First-principles data

As measured, Mg2SiO4 (forsterite, Pnma) has a density of 3.21 g/cm³ (given as specific gravity).
Q: What does DFT (PBEsol) give for Mg<sub>2</sub>SiO<sub>4</sub> [Pbam]?
A: The D<sub>calc</sub> is 3.777 g/cc, the ⟨d<sub>NN</sub>⟩ is 1.869 Å, the lattice parameter a is 5.005 Å, the cell parameter along the b axis is 8.780 Å, the cell length c is 2.815 Å and the d<sub>min</sub>(Mg–any atom) is 2.048 Å.

Task: estimate the DFT (PBEsol) result for CaTiCo<sub>10</sub> [P6/mmm] (-1.5% biaxial strain in the (0001) plane) (remark: doubtful).
Answer: magnetization M 1.1 μB/atom

Q: What does DFT (PBEsol) give for BaSrMg<sub>4</sub>Bi<sub>4</sub> [P-3m1] (+1.2% uniaxial strain along [1-100])?
A: The conduction-band effective mass is 0.03 m_e.

Q: What does DFT (PBEsol) give for Ru<sub>2</sub>C<sub>3</sub> [P6<sub>3</sub>/mmc]?
A: The average volume per atom is 9 Å³/atom.

When unstrained Ag2SO4 (orthorhombic, Fddd) is measured, the band gap is 3.86 eV (powder, 300 K, UV-vis-NIR diffuse reflectance).
Q: What does HSE06@PBE give for orthorhombic Ag2SO4 [Fddd] (-2% biaxial strain in the (100) plane)?
A: The calculated energy band gap is 3.0 eV.

Task: estimate the PET-MAD-S 1.6 (machine-learned potential) result for HfZrSi2 [P4/mmm].
Answer: bulk modulus 124 GPa

Q: What does mBJ give for LiFeP<sub>2</sub>O<sub>7</sub> [P2<sub>1</sub>] (remark: not the ground state)?
A: The magnetization M is 0.5 μB/atom.

Task: estimate the DFT (PBE) result for SrAg<sub>2</sub>ZrSe<sub>4</sub> [Cmm2] (on the lattice of SrAg2ZrTe4).
Answer: ⟨d<sub>NN</sub>⟩ 2.682 Å and average first-shell bond length around the Se site 2.775 Å

Q: What does DFT (PBE) give for Bi<sub>2</sub>SiO<sub>5</sub> [Cmc2<sub>1</sub>] (+3.6% shear strain between [001] and [100])?
A: The total energy per atom referenced to zero strain is 2.395 meV per atom and the τ<sub>shear</sub> is 1.428 GPa.

Task: estimate the MACE-MPA-0+D3(BJ) (machine-learned potential) result for MgCd<sub>2</sub>SnO<sub>4</sub> [Amm2] (remark: doubtful: it relaxed to a cell whose proportions differ from the given one's by over 8%).
Answer: formation energy per atom -1.5 eV/atom

Q: What does DFT (PBE) give for a two-dimensional crystal of In<sub>4</sub>Se<sub>3</sub>S (+2.4% biaxial strain in its plane) (remark: doubtful)?
A: The directionally averaged hole effective mass (harmonic mean) is 2.170 m_e.

Q: What does PBEsol+U give for Mg<sub>3</sub>Sn<sub>2</sub>O<sub>5</sub> [I4/mmm]?
A: The calculated energy band gap is 1.0 eV.